Simulation summary

TiV3S5Te3 (P3m1, no. 156) | rev-vdW-DF2 | mean atomic volume: 20.4 Å3/atom
Ca5Au4Mg (P4/mmm, no. 123), -2.4% uniaxial strain parallel to [001] | r2SCAN+D3(BJ) (remark: doubtful) | electronic density of states near the Fermi level (within about 0.2 eV): 0.645 states/eV per atom
anti-Ruddlesden-Popper Sr4Sb2O (I4/mmm, no. 139) | HSE | calculated minimum vertical band gap: 1.662 eV
Ca2RhZnO6 (C2/m) | LAK | magnetic moment per atom: 0.30 μ_B/atom
S (P3221), +1.5% uniaxial strain along [0001], other dimensions held | HSE06+D3 | ⟨d_NN⟩: 2.048 Å | minimum first-shell coordination distance d_min of S: 2.047 Å | d_max from S to its first coordination shell: 2.051 Å
NbVPt6 (P4/mmm, no. 123) | MVS | magnetic moment per atom: 0.28 μ_B/atom
PuRuB4 (Cmmm, no. 65), uniaxial ε_[010] = +3%, ε_⊥ = 0 | HSE (remark: not the ground state) | magnetic moment per atom: 0.84 μ_B/atom
C3H9ClSn (P21/m, no. 11) | PET-MAD-S 1.6+D3(BJ) (machine-learned potential) | formation energy per atom: -0.23 eV/atom
CaNiF6 (R-3, no. 148), (11-20) plane strained biaxially by +1.2% | MACE-MPA-0 (machine-learned potential) | mean atomic volume: 15.1 Å3/atom
Hf4ZrTiS2Se10 (P1, no. 1), (001) plane strained biaxially by +3% | r2SCAN+D3(BJ) | mean atomic volume: 25.3 Å3/atom
AgGaSe2O8 (C2/m, no. 12), +3.6% uniaxial strain parallel to [001] | HSE | d_max from Ga to its first coordination shell: 1.994 Å | average strain perpendicular to the loading direction: -0.081 %
Cs2RhF6 (P-3m1) | GGA-PBEsol | mass density: 4.865 g cm⁻³ | ⟨d_NN⟩: 2.185 Å | unit-cell edge length a: 6.148 Å | c lattice constant: 5.033 Å | average Rh-site bond length (6 nearest neighbors): 1.922 Å [measured: a = 6.2, c = 5.01 Å (trigonal, X-ray diffraction)]
KNa2AgO2 (I4/mmm, no. 139) | GGA-PBEsol (remark: without LO-TO splitting) | maximum zone-center phonon frequency (no LO-TO splitting): 534 cm-1
iron trigallide (FeGa3) (P42/mnm, no. 136) | r²SCAN | unit-cell edge length a: 6.186 Å | c lattice constant: 6.490 Å | mass density: 7.089 g cm⁻³ | ⟨d_NN⟩: 2.352 Å [measured: a = 6.253, c = 6.546 Å (1.5 K, neutron powder diffraction)]
Ni9GeSb2 (P4/mmm), -2% uniaxial strain along [001] | r²SCAN | unit-cell edge length a: 3.675 Å | c lattice constant: 10.65 Å | mass density: 9.745 g cm⁻³ | ⟨d_NN⟩: 2.533 Å | minimum first-shell coordination distance d_min of Sb: 2.593 Å | d_max from Sb to its first coordination shell: 2.599 Å
1T-niobium diselenide (P-3m1, no. 164), -2.4% uniaxial strain parallel to [1-100] | HSE06+D3(BJ) | electronic density of states near the Fermi level (within about 0.2 eV): 0.473 states/eV per atom | Fermi-surface average of v_F: 5.693 10⁵ m/s